| formula | space group | system | method | remark | result | expt. |
|---|---|---|---|---|---|---|
| MgPb5S2Se4 | P-1 | - | HSE06 | - | calculated widest DOS gap near the Fermi level EF 1.030 eV; calculated ε(lowest unoccupied) − ε(highest occupied) 1.030 eV | - |
| Al2O3 | Pm | neutral vacant Al site (site 5 of 6), simulation box of 30 atoms | DD-r2SCANH | doubtful | calculated widest DOS gap near the Fermi level EF 4.104 eV | undoped Al2O3 (phase not stated): band gap = 8.7 eV |
| W3S4Te2 | Cm | Mo substituting for W (next to 5 S and 1 Te), 1 in 9 | r2SCAN+D3(BJ)-ATM | - | calculated widest DOS gap near the Fermi level EF 0.972 eV; calculated ε(lowest unoccupied) − ε(highest occupied) 0.972 eV | - |
| Mg3Zn3S4Se2 | Cm | - | optB86b-vdW | - | calculated widest DOS gap near the Fermi level EF 2.130 eV; calculated ε(lowest unoccupied) − ε(highest occupied) 2.130 eV | - |
| orthorhombic BaSi2 | Pnma | - | AM05 | - | calculated widest DOS gap near the Fermi level EF 0.806 eV; calculated ε(lowest unoccupied) − ε(highest occupied) 0.806 eV | band gap = 1.3 eV (orthorhombic BaSi2 type, 300 K, indirect) |
| RbLi2BiCl6 | R-3 | Si replacing Bi, 1 in every 4 substituted | B1WC | - | calculated widest DOS gap near the Fermi level EF 2.362 eV; calculated ε(lowest unoccupied) − ε(highest occupied) 1.340 eV; total spin moment ms of the cell 1 μB; largest atomic spin magnetic moment 0.308 μB | - |
| TiS3 | P21/m | - | rVV10 | - | calculated widest DOS gap near the Fermi level EF 0.316 eV; calculated ε(lowest unoccupied) − ε(highest occupied) 0.316 eV | band gap = 0.9 eV (77 K, photocurrent spectroscopy) |
| InGaSe3 | Cc | neutral vacant Se site (next to 1 Ga and 1 In), simulation box of 30 atoms | r2SCAN | - | calculated widest DOS gap near the Fermi level EF 1.585 eV; calculated ε(lowest unoccupied) − ε(highest occupied) 1.585 eV | - |
| Fr4IrO4 | C2/m | - | HSE06 | not the ground state | calculated widest DOS gap near the Fermi level EF 1.852 eV; calculated ε(lowest unoccupied) − ε(highest occupied) 1.852 eV; largest atomic spin magnetic moment 1.433 μB | - |
| LiNbO2 | P63/mmc | Se replacing O, with 25% selenium | HSE06 | - | calculated widest DOS gap near the Fermi level EF 1.419 eV; calculated ε(lowest unoccupied) − ε(highest occupied) 1.419 eV | - |
| W4STe7 | Pm | As substituting for Te (site 6 of 7), 1 in 14 | HSE06 | doubtful | calculated widest DOS gap near the Fermi level EF 0.650 eV; total spin moment ms of the cell 0.000 μB; largest atomic spin magnetic moment 0.000 μB | - |
| Mg2ZnSSe2 | Cmc21 | As replacing Se, 1 in every 16 substituted | HSE06 | - | calculated widest DOS gap near the Fermi level EF 1.786 eV; calculated ε(lowest unoccupied) − ε(highest occupied) 1.325 eV; total spin moment ms of the cell 1 μB; largest atomic spin magnetic moment 0.379 μB | - |
| PdAg2F6 | P-31m | - | HSE06 | - | calculated widest DOS gap near the Fermi level EF 2.187 eV; calculated ε(lowest unoccupied) − ε(highest occupied) 2.187 eV | - |
| roquesite (CuInS2) | - | Ir replacing In, 1 in every 10 substituted | HSE06 | doubtful: the run may have ended in a false, metastable or unconverged electronic or spin state | calculated widest DOS gap near the Fermi level EF 0.499 eV; calculated ε(lowest unoccupied) − ε(highest occupied) 0.499 eV | undoped CuInS2 (chalcopyrite, I-42d): band gap = 1.55 eV (direct) |
| Sc3InAl4N8 | Cm | neutral Al vacancy (site 2 of 4), 32-atom cell | DD-r2SCANH | doubtful: the moment doesn't fit the electron count, so bands are partly filled on this k-mesh | calculated widest DOS gap near the Fermi level EF 0.957 eV; calculated ε(lowest unoccupied) − ε(highest occupied) 0.000 eV; total spin moment ms of the cell 1.5 μB; largest atomic spin magnetic moment 0.535 μB | - |
| CdZn6S7 | C2 | - | r2SCAN | - | calculated widest DOS gap near the Fermi level EF 2.466 eV; calculated ε(lowest unoccupied) − ε(highest occupied) 2.466 eV | - |
| CuInGeO4 | Cc | Cr replacing Ge, 1 in every 4 substituted | HSE06 | - | calculated widest DOS gap near the Fermi level EF 1.334 eV; calculated ε(lowest unoccupied) − ε(highest occupied) 1.334 eV; total spin moment ms of the cell 2 μB | - |
| NaAlP2Se6 | - | As replacing P in a sheet, with 12.5% arsenic | HSE06 | - | calculated widest DOS gap near the Fermi level EF 3.003 eV; calculated ε(lowest unoccupied) − ε(highest occupied) 3.003 eV | - |
| Cs3RbAu2P2 | Pm | neutral vacant P site (6-fold site), simulation box of 32 atoms | HSE06 | - | calculated widest DOS gap near the Fermi level EF 0.811 eV; largest atomic spin magnetic moment 0.021 μB | - |
| Na2AgSbBr6 | R3 | - | vdW-DF-cx | - | calculated widest DOS gap near the Fermi level EF 1.857 eV; calculated ε(lowest unoccupied) − ε(highest occupied) 1.857 eV | - |
| MgCdZn3O5 | Cm | - | GAM | - | calculated widest DOS gap near the Fermi level EF 1.082 eV; calculated ε(lowest unoccupied) − ε(highest occupied) 1.082 eV | - |
| InGa3Al2Sb6 | C2 | neutral vacant Ga site (site 2 of 3), simulation box of 36 atoms | HSE06 | - | calculated widest DOS gap near the Fermi level EF 0.702 eV; calculated ε(lowest unoccupied) − ε(highest occupied) 0.000 eV | - |
| tetragonal SrHfO3 | - | Br replacing O (6-fold site), 1 in every 18 substituted | HSE06 | - | calculated widest DOS gap near the Fermi level EF 5.385 eV; calculated ε(lowest unoccupied) − ε(highest occupied) 0.000 eV | undoped SrHfO3 (cubic perovskite, Pm-3m): band gap = 6.1 eV |
| W5S7Se3 | - | Te replacing S (site 3 of 7) in a sheet, 1 in every 14 substituted | HSE06 | - | calculated widest DOS gap near the Fermi level EF 2.286 eV; calculated ε(lowest unoccupied) − ε(highest occupied) 2.286 eV | - |
| CaMnF6 | R-3 | neutral Mn antisite on the Ca site, simulation box of 32 atoms | HSE06 | - | calculated widest DOS gap near the Fermi level EF 0.987 eV; calculated ε(lowest unoccupied) − ε(highest occupied) 0.546 eV; total spin moment ms of the cell 17 μB; largest atomic spin magnetic moment 4.126 μB | - |
| Li2TiTeO6 | R3 | Mn replacing Li (3-fold site), 1 in every 8 substituted | r2SCAN+rVV10 | doubtful: the moment doesn't fit the electron count, so bands are partly filled on this k-mesh | calculated widest DOS gap near the Fermi level EF 0.994 eV; calculated ε(lowest unoccupied) − ε(highest occupied) 0.000 eV | undoped Li2TiTeO6 (Pnn2): band gap = 3.67 eV |
| alpha-PbO2-type SnO2 | Pbcn | Na replacing Sn, 1 in every 8 substituted | DD-RSH-CAM | doubtful | calculated widest DOS gap near the Fermi level EF 1.385 eV | SnO2 (Pbcn): band gap = 3.74 eV (film, optical transmission) |
| Mg2Cd2Se3Te | Cm | neutral vacant Cd site (next to 2 Se and 2 Te), simulation box of 32 atoms | r2SCAN | - | calculated widest DOS gap near the Fermi level EF 1.224 eV; calculated ε(lowest unoccupied) − ε(highest occupied) 1.224 eV | - |
| SnSi5C6 | C222 | B replacing C (next to 4 Si), 1 in every 12 substituted | HSE06 | - | calculated widest DOS gap near the Fermi level EF 1.580 eV; calculated ε(lowest unoccupied) − ε(highest occupied) 0.000 eV | - |
| Rb2SnZn2Te4 | P-1 | neutral Rb vacancy, 27-atom cell | r2SCAN | - | calculated widest DOS gap near the Fermi level EF 0.565 eV; calculated ε(lowest unoccupied) − ε(highest occupied) 0.000 eV | - |
| Rb2LiVO4 | Cmc21 | neutral O vacancy (site 3 of 3), 32-atom cell | HSE06 | - | calculated widest DOS gap near the Fermi level EF 2.944 eV; calculated ε(lowest unoccupied) − ε(highest occupied) 2.628 eV | Rb2LiVO4 (Cmc21): optical gap = 3.8 eV (at an unstated temperature, by diffuse reflectance, on a polycrystalline sample) |
| α-BiSeO3Cl | - | neutral vacant Se site, simulation box of 24 atoms | DD-r2SCANH | - | calculated widest DOS gap near the Fermi level EF 4.396 eV; calculated ε(lowest unoccupied) − ε(highest occupied) 4.396 eV; total spin moment ms of the cell 2 μB; largest atomic spin magnetic moment 0.921 μB | - |